Calculated properties

We ran DFT (PBEsol) on orthorhombic PbBaO3 ((001)-plane biaxial strain: +1.6%) and found that its atomic volume is 16.4 Å3/atom. When unstrained PbBaO3 (Imma) is measured, the volume is 15.44 Å³/atom (diffraction). We ran DFT (PBEsol) on Mg2GeSiN4 [Pc] and found that its atomic volume is 11.2 Å3/atom. We ran DFT (PBE) on AgRu [P-6m2, #187] and found that its atomic volume is 15.8 Å3/atom. We ran PBE+D3 on AgLi3Cl3Br [I4mm, #107] (ε_[110] = +1%, uniaxial) and found that its atomic volume is 19.3 Å3/atom. When NbHf4CrN6 [P-3m1, #164] (ε_[0001] = -1.2%, uniaxial) is calculated with DFT (PBEsol), the atomic volume is 10.6 Å3/atom. We ran SevenNet-0 (machine-learned potential) on MgCdGe [I-4m2] (remark: doubtful: it relaxed to a cell whose proportions differ from the given one's by over 8%) and found that its atomic volume is 23.6 Å3/atom. We ran PET-MAD-S 1.6 (machine-learned potential) on theta-TaN and found that its atomic volume is 10.7 Å3/atom. In experiments on TaN (P-6m2), the volume is 10.78 Å³/atom (diffraction). When Li2CuN [P3m1] (+1.5% uniaxial strain along [11-20]) is calculated with PET-MAD-S 1.6 (machine-learned potential), the atomic volume is 10.8 Å3/atom. When ordered Si0.5Ge0.5 [Cm, #8] (ε_[100] = +1.5%, uniaxial) is calculated with DFT (PBEsol), the atomic volume is 23.3 Å3/atom. We ran DFT (PBEsol) on Ga3PSb2 [P3m1] (+2% uniaxial strain along [11-20]) and found that its atomic volume is 25.9 Å3/atom. When NiFe5 [Cmmm, #65] (under an applied pressure of 7.5 GPa) is calculated with DFT (PBEsol), the atomic volume is 10.8 Å3/atom. We ran DFT (PBEsol) on MoGeSi [I4mm, #107] and found that its atomic volume is 14.1 Å3/atom.